trigonal TaMo₂N₃ [P3̄m1] ((101̄0) plane strained biaxially by -0.75%) was studied in PET-OMat-S (machine-learned potential), where its volume equals 10.2 Å³/atom.
As measured, TiO2 (P42/mnm) has a volume of 10.39 Å³/atom (diffraction). tetragonal titanium(IV) oxide (TiO₂) [P4₂/nmc] was studied in DFT (PBE), where its volume equals 10.2 Å³/atom.
hexagonal Ru₄GeSi [P6̄m2] (under 6 GPa) was studied in MACE-MPA-0 (machine-learned potential), where its volume equals 13.4 Å³/atom.
tetragonal WReO₆ [P4/mmm] (input geometry: Pmm2, No. 25) was studied in DFT (PBEsol), where its volume equals 13.6 Å³/atom.
In experiments on RbAu3Se2 (P-3m1), the volume is 28.17 Å³/atom (diffraction). trigonal RbAu₃Se₂ [P3̄m1] was studied in PET-OMAD-S (machine-learned potential), where its volume equals 27.9 Å³/atom.
Within PET-OMat-S (machine-learned potential), monoclinic Pt₂PdNiGe₄ [Pm] is found to have a volume of 16.1 Å³/atom.
In the lab, Pd3Sn (Pm-3m) shows a volume of 15.71 Å³/atom (diffraction). L12 Pd3Sn [Pm-3m] was studied in DFT (PBE), where its volume equals 16.6 Å³/atom.
Within DFT (PBE), rhombohedral CdMnS₂ [R3m] (remark: not the ground state) is found to have a volume of 24.1 Å³/atom.
Co2NiIn [I4/mmm] (+2.4% biaxial strain in the (001) plane) was studied in PET-OMat-S (machine-learned potential), where its volume equals 13.3 Å³/atom.
trigonal Sc₂Ge₂S₅ [P3̄m1] was studied in rev-vdW-DF2, where its volume equals 20.7 Å³/atom.
orthorhombic W₄Mo₃ [Fmm2] was studied in PET-OMAD-S (machine-learned potential), where its volume equals 15.6 Å³/atom.
Within PET-OMAD-S (machine-learned potential), InGaSe3 [P63/mmc] is found to have a volume of 24.6 Å³/atom.
Within PBE+D3(BJ), trigonal WMoS₃Se [P3m1] is found to have a volume of 17.9 Å³/atom.
Within MACE-MPA-0 (machine-learned potential), tetragonal Ba₂TiSnO₆ [P4/mmm] ((001) plane strained biaxially by -1%) is found to have a volume of 13.7 Å³/atom.
orthorhombic CoPdNi₂ [Pmm2] ((010) plane strained biaxially by -2.4%) was studied in PET-OMat-S (machine-learned potential), where its volume equals 11.7 Å³/atom.
Within DFT (PBEsol), trigonal PbRuPAs [P3m1] is found to have a volume of 23.0 Å³/atom.
rhombohedral Hf₂Ti₃N₅ [R3̄m] ((0001) plane strained biaxially by +1%) was studied in DFT (PBE), where its volume equals 10.6 Å³/atom.
Within DFT-LDA, hexagonal Ti₂SiGe [P6̄m2] ((112̄0) plane strained biaxially by -1%) is found to have a volume of 16.4 Å³/atom.
orthorhombic TiTaNb₂Ru₄ [Amm2] (under 6 GPa) was studied in DFT (PBEsol), where its volume equals 14.8 Å³/atom.
In the lab, Cr (Im-3m) at ambient pressure shows a volume of 11.99 Å³/atom (diffraction). Within DFT (PBEsol), Cr [Im-3m] (at 3 GPa) is found to have a volume of 11.0 Å³/atom.
Within DFT (PBEsol), tetragonal KBiZr₂O₆ [P4/mmm] is found to have a volume of 13.9 Å³/atom.
In experiments on unstrained VMoO5 (P4/n), the volume is 13.30 Å³/atom (diffraction). tetragonal vanadyl molybdate (VMoO₅) [P4/n] ((001) plane strained biaxially by +1.2%) was studied in rev-vdW-DF2, where its volume equals 13.5 Å³/atom.
rhombohedral TaWGe₂ [R3̄m] was studied in DFT (PBE), where its volume equals 17.7 Å³/atom.
Within DFT (PBEsol), Sr2Hf2O5Te [I422] (at 4 GPa) is found to have a volume of 15.9 Å³/atom.
Within DFT (PBE), Cs2Pt [P63/mmc] is found to have a volume of 40.6 Å³/atom.
Within DFT (PBEsol), rhombohedral CoPd [R3̄m] ([0001] axis strained uniaxially by -0.5%) is found to have a volume of 12.8 Å³/atom.
Measurements on unstrained VOF3 (P21/c) find a volume of 13.02 Å³/atom (183 K, diffraction). Within PBE+D3(BJ), VOF3 [P21/c] (-1.5% biaxial strain in the (010) plane) is found to have a volume of 13.7 Å³/atom.
orthorhombic PtAgCu₂ [Pmm2] was studied in PET-OMat-S (machine-learned potential), where its volume equals 14.5 Å³/atom.
Within PET-MAD-S 1.6 (machine-learned potential), antifluorite dimagnesium germanide [Fm3̄m] (under 1 GPa) is found to have a volume of 21.1 Å³/atom.
In the lab, KBr (Fm-3m) shows a volume of 35.94 Å³/atom (diffraction). Within PET-MAD-S 1.6 (machine-learned potential), CsCl-type potassium bromide is found to have a volume of 31.6 Å³/atom.
orthorhombic Pb₂ZrHfO₆ [Pmm2] was studied in DFT-LDA, where its volume equals 13.9 Å³/atom.
Experimentally, Sr2PdO3 (Immm) has a volume of 15.10 Å³/atom (diffraction). Within MACE-MPA-0 (machine-learned potential), Sr2PdO3 [Immm] is found to have a volume of 15.6 Å³/atom.